VPtTe4 in P2/m, +1% biaxial strain in the (001) plane | PBE+D3(BJ) | volume: 24.8 Å3/atom
Rb2Y2S3O in Pm | DFT (r2SCAN) | volume: 25.3 Å3/atom
La2LuAlO6 in C2/m | DFT (PBEsol) | volume: 12.6 Å3/atom
PdNi3GeSi3 in Pm, +1% (100) biaxial strain | DFT (PBEsol) | volume: 13.0 Å3/atom
SnP in I4mm | PET-OMat-S (machine-learned potential) | volume: 22.9 Å3/atom
beta-Ag2Te in P21/c | DFT (PBEsol) | volume: 21.8 Å3/atom [experimental value: volume 22.61 Å³/atom (diffraction)]
TiMo3N4 in P2/m | DFT (r2SCAN) | volume: 9.9 Å3/atom
InB2N3 in Cmcm | rev-vdW-DF2 | volume: 11.3 Å3/atom
In6PNAs4 in Pmm2, +2.4% (001) biaxial strain | PET-OMat-S (machine-learned potential) | volume: 26.9 Å3/atom
P2MoO8 in Pnnm | PET-OMat-S (machine-learned potential) | volume: 13.9 Å3/atom
Ba2LaNbO6 in C2/m | DFT (PBEsol) | volume: 15.8 Å3/atom [experimental value: volume 16.10 Å³/atom (diffraction)]
tetragonal ZrO2, +3% (001) biaxial strain | MACE-MPA-0 (machine-learned potential) | volume: 12.3 Å3/atom [experimental value: unstrained ZrO2 (P42/nmc): volume 11.13 Å³/atom (diffraction)]